r2SCAN predicts that RhCo8 (I4/mmm) has a density of states within about 0.4 eV of the Fermi level of 0.801 states/eV per atom, a spin polarisation near the Fermi level of -66.83 % and a largest spin moment on one atom of 1.911 μB. r2SCAN predicts that Mn3CrPt12 (Im-3m) has a net magnetic moment of 1.06 μB/atom. HSE06 gives the (110) facet of Ce2Ru2Al (Cmce, No. 64) (10.1 Å film) (remark: doubtful: the cells may differ in a second way, such as a distortion that only some of them made, so their differences needn't come from the stated change) a density of states within about 0.2 eV of the Fermi level of 0.632 states/eV per atom. HSE06 predicts that a (110) slab of YMnAu4 (about 8 Å thick, with Ag for the outermost Au) has a net magnetic moment of 0.76 μB/atom. HSEsol predicts that Mg14AlSn (P312, No. 149) has a density of states within about 0.4 eV of the Fermi level of 0.389 states/eV per atom. HSE06 predicts that La2Sc2Ge2N (I4/mmm, No. 139) has a density of states within about 0.2 eV of the Fermi level of 0.606 states/eV per atom. MACE-MPA-0 (machine-learned potential) gives neutral Rh on the Ni site in LaNiRhSn2 (P4/nmm, No. 129) (30-atom cell, from the pure elements) a formation energy of -0.41 eV. PBEsol gives the neutral La vacancy (14-fold site) in La5Ag2Zn (I4/mcm, No. 140) (32-atom cell, from the pure elements) a formation energy of 1.54 eV. TM gives a neutral Ta vacancy (site 2 of 2) in TaNbC2 (P-1) (32-atom cell, from the pure elements) (remark: doubtful: it includes the strain energy of another functional's geometry) a formation energy of 5.10 eV. r2SCAN+D4 predicts that FrRb2Ag3Sb2 (R-3m, No. 166) has a theoretical widest gap near the Fermi level of 1.411 eV and a theoretical gap between filled and empty levels of 1.411 eV. LDA+U gives the (0001) facet of Ba2NiF6 (P-3m1, No. 164) (9.0 Å film) an ionization energy of 5.49 eV. BEEF-vdW gives substitutional Sn on the Bi site (site 2 of 2) in Bi3Se4 (R-3m, No. 166) (1 in 12) a density of states within about 0.4 eV of the Fermi level of 0.327 states/eV per atom. HSE06 gives NaBC (P63/mmc, No. 194) a theoretical widest gap near the Fermi level of 1.835 eV and a theoretical gap between filled and empty levels of 1.835 eV. PBEsol predicts that the neutral Ga vacancy in HfV2Ga4 (I4/mmm, No. 139) (28-atom cell) has a density of states within about 0.4 eV of the Fermi level of 0.584 states/eV per atom. HSE06 gives Sc5Co4Ga (P4/mmm) (remark: doubtful: it includes the strain energy of another functional's geometry) a formation energy of -0.50 eV/atom. PBEsol gives the neutral O vacancy (site 2 of 2) in BaO2 (Cmce, No. 64) (24-atom cell, O-rich) a formation energy of 0.95 eV. LDA predicts that P substituting for N (site 2 of 4) in Ga5AlN4As2 (Cm) (1 in 12) (remark: doubtful: it includes the strain energy of another functional's geometry) has a substitution energy of 0.06 eV. HSE06 predicts that Ba4Rh2AgAuN2 (I4/mmm, No. 139) has a theoretical band gap of 0.00 eV. PBEsol gives the (11-20) facet of ordered Zr0.5Ti0.5As (P-3m1, No. 164) (5.5 Å film) a work function of 4.16 eV. PBEsol gives the (11-20) facet of LaGa2Ge2 (P-3m1, No. 164) (4.4 Å film) a surface energy of 0.85 J/m2. HSE06 gives CaPtF6 (R-3) (remark: doubtful: it relaxed to a cell whose proportions differ from the given one's by over 8%) a theoretical widest gap near the Fermi level of 5.029 eV and a theoretical gap between filled and empty levels of 5.029 eV. WC gives the (11-20) facet of TaMo6 (R-3, No. 148) (17.6 Å film) a work function of 4.03 eV. HSE06 predicts that substitutional Al on the Sn site (next to 3 S and 3 Se) in Pb3Sn3S4Se2 (P-1, No. 2) (1 in 9) has a theoretical gap between filled and empty levels of 0.000 eV. r2SCAN predicts that the (11-20) facet of Zr2Pd3NiAl2 (P3m1, No. 156) (10.5 Å film) has a mean distance to the nearest neighbour of 2.550 Å, a distance between the film's outermost nuclei of 8.499 Å and a shortest distance between two atoms of 2.396 Å. When Ni3Sn4 (C2/m) is measured, the volume is 17.86 Å³/atom (diffraction). r2SCAN gives Ni3Sn4 (P-1, No. 2) a volume of 17.7 Å³/atom. r2SCAN gives Cd2HgSeTe2 (Cmc21, No. 36) a theoretical smallest direct gap of 0.573 eV. PBEsol gives the neutral Ge vacancy (site 4 of 10) in Ge10Si5C (P1, No. 1) (32-atom cell, from the pure elements) (remark: doubtful: it relaxed to a cell whose proportions differ from the given one's by over 8%) a formation energy of 2.09 eV. MACE-MPA-0 (machine-learned potential) predicts that RhPt3In (Cmcm, No. 63) (remark: without LO-TO splitting) has a highest zone-center phonon frequency of 178 cm-1. HSE06 gives the neutral Ti vacancy in Sr2Ti2O5 (P4/mmm, No. 123) (36-atom cell, from the pure elements) (remark: doubtful: it includes the strain energy of another functional's geometry) a formation energy of 2.93 eV. r2SCAN+D3(BJ) gives a neutral Sr vacancy (next to 4 Sn and 12 Zn) in Sr2Zn5Sn3 (P4mm) (30-atom cell, from the pure elements) a formation energy of 3.50 eV. PET-OMat-S (machine-learned potential) predicts that Ti3Ru (Fm-3m, No. 225) has a lowest optical phonon at the zone centre (negative if imaginary) of 152.9 cm⁻¹. PBEsol predicts that the (10-11) facet of NiSn (P6/mmm, No. 191) (8.3 Å film) has a surface energy of 1.33 J/m2.